Crystal	Symmetry	Functional	Result	measured
VCoH	Pmma	r2SCAN	computed energy band gap 0.00 eV	-
cubic Ca3BaO4	Pm-3m	r2SCAN	cell volume per atom 16.1 Å³/atom	-
Sr3V4O12	P4/mmm	r2SCAN	volumetric mass density 4.97 g/cc; signed distance to the hull of all other phases (positive above) 111 meV atom⁻¹; cohesive energy (E_coh) 5.94 eV atom⁻¹; total density of states (TDOS) at EF 0.24 per eV per atom	-
orthorhombic Tl5Rb2Br7	Immm	r2SCAN+rVV10	volumetric mass density 5.23 g/cc; signed distance to the hull of all other phases (positive above) 62 meV atom⁻¹; cohesive energy (E_coh) 2.89 eV atom⁻¹	-
trigonal aluminum selenide	P3_1	HSEsol	cell volume per atom 24.3 Å³/atom	Al2Se3 (Cc): volume = 24.63 Å³/atom (diffraction)
tetragonal Bi2Ba3O6	I4/mmm	r2SCAN	cell volume per atom 19.3 Å³/atom	-
K2MoF6	C2/m	r2SCAN+U	computed minimum vertical gap between the valence and conduction bands 2.04 eV	-
hexagonal InAuY	P-62m	r2SCAN	cell volume per atom 22.8 Å³/atom	volume = 22.24 Å³/atom (diffraction)
rhombohedral LaGaO3	R-3c	r2SCANh	computed minimum vertical gap between the valence and conduction bands 5.59 eV; volumetric mass density 7.29 g/cc; signed distance to the hull of all other phases (positive above) -18 meV atom⁻¹	LaGaO3 (Pnma): band gap = 4.4 eV; LaGaO3 (perovskite, Pnma): density = 7.208 g/cm³ (from unit-cell volume)
tetragonal Cu3EuBa2O6	P4/mmm	r2SCAN	largest local moment 6.07 μB; magnetic polarization J 0.00 T; spin polarization ratio at the Fermi energy (absolute value) 0.0 %; FM stabilisation energy against the most favourable competing order -117 meV per magnetic atom	-
monoclinic Fe2TlSe2	C2/m	r2SCAN+rVV10	heat of formation -0.33 eV atom⁻¹	-
rhombohedral BeLi4N2	R-3m	derived from the RPA on formation and cohesion (on PBEsol's orbitals)	formation energy per nitrogen atom in the random phase approximation -2.33 eV	-